Q: What does r2SCAN meta-GGA give for monoclinic GeIn2O7Sn (Cm)?
A: The computed direct band gap is 2.204 eV.

Task: estimate the GGA-PBEsol result for AlInN2 (R-3m) (remark: without LO-TO splitting).
Answer: top zone-centre optical mode 607 cm^-1

Task: estimate the GGA-PBEsol result for bcc Rb.
Answer: average volume per atom 85.2 A^3/atom
As measured, Rb (Im-3m) has a volume of 88.23 Å³/atom (77 K, diffraction).

Q: What does DFT-LDA give for rhombohedral GeO4Zr (R-3m) (shear strain of +1.2% between the [1-100] and [0001] directions) (remark: doubtful)?
A: The direction-averaged hole mass mh (harmonic mean) is 2.422 m_0.